DFT results

rev-vdW-DF2 gives Ac2BiI2 (No. 166) a net magnetic moment μ of 0.00 Bohr magnetons per atom. r2SCAN+rVV10 gives YAgTe2 (No. 113) a heat of formation of -1.08 eV/atom. r2SCAN+rVV10 predicts that the germanium disulfide-II(110) surface has an ionization potential (semilocal DFT) of 6.59 eV and a χ (semilocal DFT) of 3.77 eV. RPBE gives the (010) surface of TbNiAl2 (Cmcm) (remark: on (010), with the saddle 0.20 eV below the gas) a RPBE activation energy for N2 dissociation from the gas phase of 0.00 eV. VASP (PBEsol) gives Li-doped ZnTe (10^20.2 cm⁻³) grown at 1000 °C with an anion share of 1 a log₁₀(p/cm⁻³) of 20.14, a log10 of the compensating charge density in cm⁻³ of 18.57, a log10 of the solid solubility limit in atoms/cm³ of 21.12 and a supersaturation expressed as a chemical potential difference of -0.225 eV. r2SCAN predicts that Hf2Ge3Sb (Cmcm) has a volumetric mass density of 10.05 g/cm3, an energy above the convex hull of competing phases of -11 meV atom⁻¹, a cohesive energy of 5.00 eV/atom and a DOS at the Fermi level of 0.21 per eV per atom. r2SCAN+D4 predicts that NbO(AsO4) (No. 5) has a volume per atom of 12.5 A^3/atom. r2SCAN gives the marcasite-type ruthenium diphosphide(101) surface (No. 58) an E_vac − E_F of 4.97 eV. HSE06 predicts that Cs3IrF6 (No. 2) has a calculated min. direct gap of 4.38 eV. r2SCAN predicts that YNiSi2 (Cmcm) has a volume per atom of 16.1 A^3/atom. HSE06 defect energies gives Cd-doped GaSe (10^17.5 cm⁻³) grown at 600 °C with an anion share of 0 an acceptor level above the valence band maximum of 0.256 eV. In experiments on LaIr4B4 (P42/n), the volume is 12.99 Å³/atom (diffraction). r2SCAN gives LaIr4B4 (No. 86) a volume per atom of 13.1 A^3/atom. Golden-rule ionisation rates on PBE orbitals with energies corrected to HSE06 predicts that 10 µm of 3C-C, doped to 5e15 cm⁻³ has a minimum hole energy for impact ionisation of 7.74 eV. HSE06 gives ZnBeO2 (No. 122) a calculated min. direct gap of 4.60 eV. HSE06 gives Ba2CuO2I (No. 166) a calculated min. direct gap of 3.70 eV. r2SCAN+rVV10 gives the CsHf2P3(0001) surface (No. 164) an E_vac − E_F of 1.50 eV. r2SCAN+rVV10 predicts that BaYSb (No. 139) has a volume per atom of 35.8 A^3/atom. r2SCAN gives Na2ErCl4F (No. 71) (remark: 4f moments left out) a net magnetic moment μ of 0.00 Bohr magnetons per atom. RPBE predicts that the Pd/Ir/Ru(0001) surface has a center of the d band of -2.25 eV, a lowest second-layer exchange energy of 1.06 eV and an offset of OH above the linear scaling relation of 0.06 eV. r2SCAN+D4 predicts that LiYZrTe4 (P3m1) has an E_exfol of 20.5 meV Å⁻² and an exfoliation energy without dispersion correction of 10.7 meV Å⁻². VASP (PBEsol, Makov-Payne) gives Sn in Al26Ga20B2N48 an ε(+/−) depth of -0.372 eV, an effective electron correlation energy U of 0.841 eV and a vertical ionization energy of the defect of 0.891 eV. PBE predicts that the CsCl-type CoBe(100) surface has a surface energy of 2.57 J/m². r2SCAN predicts that magnesium tungstate (No. 216) has a hole effective mass in the heaviest direction of 3.83 m_0, a VB1–VB2 splitting at the VBM of 0.41 eV, a minimum CB to CB+1 separation ΔE_min around the CBM of 0.29 eV and a smallest energy separation to the next band among states near the valence band maximum of 0.00 eV. Our DFT code (PBEsol) gives Si: the Si(001) surface with 6 O added, structure 4a42e1 an energy difference ΔE with respect to the starting configuration of -0.09 eV. HSE06 gives Cs2ZnO2 (I4/mmm) a calculated band gap of 3.45 eV. r2SCAN+rVV10 predicts that SrPtAl (No. 129) has a net magnetic moment μ of 0.00 Bohr magnetons per atom. r2SCAN gives BaPd3Ga2 (P6/mmm) a heat of formation of -0.77 eV/atom. PBE predicts that NaLiCaI4 (No. 10) has a volume per atom of 36.7 A^3/atom. PBEsol predicts that NbN-gated HfO2(1.4 nm)/SiO2(0.8 nm) incorporating 3 oxygen-plane N, 2 Hf plus 2 Ti in the contact plane, and 4 second-plane C has a work of separation of 7.18 J/m². r2SCAN+rVV10 predicts that Zn3Te2Se (No. 156) has a net magnetic moment μ of 0.00 Bohr magnetons per atom. HSE06, on r2SCAN+rVV10's cells gives ThTeS (No. 62) a HSE06 bandgap deformation potential dE_g/dlnV of 3.97 eV and a dE_g/dP (HSE06) of -44.9 meV per GPa. Our DFT code (r2SCAN) predicts that Ta-doped WS2 (10^20.4 cm⁻³) grown at 950 °C with an anion share of 0.3 (remark: an upper limit) has a log10 of the compensating charge density in cm⁻³ of 12.